Calculated properties

## pyrochlore LHO
r2SCAN+D3 results
remark: the highest of several
LO phonon at Γ: 652 cm⁻¹

## ErBiW2O9 (space group Pnma, no. 62)
BLYP results
lattice constant a: 32.730 Å
lattice constant b: 5.764 Å
lattice constant c: 4.000 Å
observed: a = 32.112, b = 5.64, c = 3.958 Å (293 K, diffraction, on the paper's own axes)